We ran HSE06 on SrCa7Mn5Ti3O23 in P1, triclinic and found that its calculated bandgap is 0.0 eV.

When Ag2AuNpO6 in C2/m, monoclinic is calculated with HSE06, the calculated bandgap is 1.4 eV.

When C20H16F8I4O4 in P-1, triclinic is calculated with r2SCAN+rVV10, the calculated bandgap is 3.8 eV.

We ran r2SCAN on full-Heusler Co2TiSi and found that its calculated bandgap is 0.0 eV.

We ran r2SCAN on CoIr5Ga4 in P4/mmm, tetragonal and found that its calculated bandgap is 0.0 eV.

We ran HSE06 on vanadium(III) fluoride in I4_1/a, tetragonal and found that its calculated bandgap is 3.0 eV.

We ran HSE06 on ordered Ba1.5Sr0.5NF in Cm, monoclinic and found that its calculated bandgap is 2.2 eV.

When Ba2CrAmO6 in Fm-3m, cubic is calculated with HSE06, the calculated bandgap is 2.0 eV.

We ran r2SCAN on RhCuZn2 in Fm-3m, cubic and found that its calculated bandgap is 0.0 eV.

We ran HSE06 on benzene in Pbca, orthorhombic and found that its calculated bandgap is 5.4 eV. Experiment gives it an optical gap of 4.7 eV (lowest singlet exciton).

When ordered Cs1.5Li0.5ThS3 in C2/m, monoclinic is calculated with HSE06, the calculated bandgap is 3.6 eV.

We ran HSE06 on ordered Hf0.5Zr0.5N in R-3m, rhombohedral and found that its calculated bandgap is 0.0 eV.

We ran HSE06 on Bi12FeO20 in I222, orthorhombic and found that its calculated bandgap is 1.8 eV.

We ran r2SCAN on Li3ScCd4 in P4/mmm, tetragonal and found that its calculated bandgap is 0.0 eV.

We ran r2SCAN on Rh5Al2As in Pbam, orthorhombic and found that its calculated bandgap is 0.0 eV.

When BaFeRuP2 in I-4m2 is calculated with r2SCAN, the calculated bandgap is 0.0 eV.

We ran HSE06 on Cu8TeS5 in F-43m and found that its calculated bandgap is 0.0 eV.

When Sc2Ir5Si3 in Cmc2_1, orthorhombic is calculated with r2SCAN, the calculated bandgap is 0.0 eV.

When Cu2WO5 in C2/m, monoclinic is calculated with HSE06, the calculated bandgap is 3.3 eV.

When MnIO2 in R-3m, rhombohedral is calculated with HSE06, the calculated bandgap is 0.0 eV.

We ran HSE06 on RbTlAl2Cl8 in R-3, rhombohedral and found that its calculated bandgap is 5.9 eV.

We ran HSE06 on CmBr2 in P6_3/mmc, hexagonal and found that its calculated bandgap is 1.4 eV.

We ran HSE06 on In2GaF5 in C2/c, monoclinic and found that its calculated bandgap is 2.9 eV.

When TlAgTe in Pnma, orthorhombic is calculated with r2SCAN+rVV10, the calculated bandgap is 0.8 eV.